Calculated properties

crystal; space group; system; lab value; method; remark; result
TaIrGe; P-6m2; -; -; r2SCAN; doubtful; Fermi-surface average of v_F 5.023 10⁵ m/s
InAl₃P₃As; P3m1; lattice parameters set to InGa₃P₃As values; -; PBEsol; -; calculated direct band gap 1.581 eV
VTl2F4; I4/mmm; -; -; HSE06; -; highest spin magnetic moment among all atomic sites 2.427 μ_B
W₂RuPt; P4/mmm; -; -; PBEsol; -; "Fermi-surface average of v_F 6.326 10⁵ m/s; Hill-averaged shear modulus G_H 183.3 GPa; aggregate Young's modulus Y (VRH) 464.7 GPa; elastic modulus C11 476.3 GPa; elastic modulus C12 298.1 GPa; elastic modulus C13 225.0 GPa"
ReIr₅; Cmmm; +3% biaxial (001) strain at constant perpendicular cell length; -; PBEsol; -; calculated energy gap 0.0 eV
Y2AsTe; R-3m; -; -; PBEsol; -; "elastic modulus C13 53.77 GPa; elastic modulus C33 114.3 GPa; elastic modulus C44 62.90 GPa; direction-averaged Drude plasma frequency 4.117 eV; Drude ħω_p (ab-plane component) 4.512 eV; c-axis Drude plasma frequency 3.184 eV"
silver zinc phosphate; I-4; -; -; PBEsol; doubtful; direction-averaged hole mass m_h (harmonic mean) 1.873 m₀
Mo₈Al₃B; P422; -; -; r2SCAN; without LO-TO splitting; highest optical phonon frequency at Γ 554 cm-1
K₃SbTe₄; I-43m; -; -; PBEsol; -; "polycrystalline Poisson's ratio ν (Hill average) 0.362; polycrystalline longitudinal sound velocity 2.092 km/s; aggregate shear-wave velocity V_S 0.972 km/s; θ_D from elastic constants 97.71 K"
Rh₂AgSn; Fm-3m; -; -; r2SCAN; -; average volume per atom 16 Å³/atom
SrCaCuGa; Amm2; lattice parameters set to SrCaPdGa values; -; r2SCAN; -; "average nearest-neighbor distance 2.791 Å; Cu-site bond length averaged over the 2 nearest neighbours 2.455 Å"
BaAg₂Br₈; I422; -; -; r2SCAN; "doubtful: it relaxed to a cell whose proportions differ from the given one's by over 8%; without LO-TO splitting"; highest optical phonon frequency at Γ 244 cm-1
TiTaPtAl5; P4/mmm; -; -; HSE06; -; calculated energy gap 0.0 eV
lithium peroxide; C2/m; pressurized to 6 GPa; LiO (P63/mmc) at ambient pressure: volume = 8.37 Å³/atom (diffraction); PET-MAD-S 1.6 (machine-learned potential); -; average volume per atom 8 Å³/atom
Cs₂SnCl₃Br; I4mm; -; -; SevenNet-0 (machine-learned potential); without LO-TO splitting; highest optical phonon frequency at Γ 152 cm-1
Hf₃Cu; P4/mmm; -; -; HSE06; without LO-TO splitting; highest optical phonon frequency at Γ 148 cm-1
GaAlAs2; P21/m; -; -; r2SCANh; -; calculated energy gap 1.0 eV
InAl4N2P3; R3m; +1% biaxial strain in the (10-10) plane; -; r2SCAN; -; "a-axis length 3.638 Å; lattice parameter c 45.31 Å; crystal density 3.268 g/cm³; average nearest-neighbor distance 2.111 Å; distance from nitrogen to the closest atom in its first coordination shell 1.881 Å; distance from nitrogen to the furthest atom in its first coordination sphere 1.894 Å"
YTl₂BiSe₄; P2/m; -; -; LAK; -; average volume per atom 32 Å³/atom
Ti₃GaC; Cmcm; uniaxially strained by -2.4% along [001], zero transverse strain; -; MACE-MPA-0 (machine-learned potential); without LO-TO splitting; highest optical phonon frequency at Γ 525 cm-1
rhombohedral bismuth; R-3m; (11-20) biaxial strain, ε = -0.8%; unstrained Bi (A7, R-3m): highest zone-centre phonon = 2.9 THz (A1g mode, pump-probe coherent phonon); HSE12; without LO-TO splitting; highest optical phonon frequency at Γ 121 cm-1
SrCdSn₂O₆; R3; -; -; r2SCAN; -; average volume per atom 14 Å³/atom
aluminum monosulfide; P6₃/mmc; -; -; LDA; -; average volume per atom 21 Å³/atom
titanium cobalt antimonide; P4/nmm; -; -; LDA; -; average volume per atom 16 Å³/atom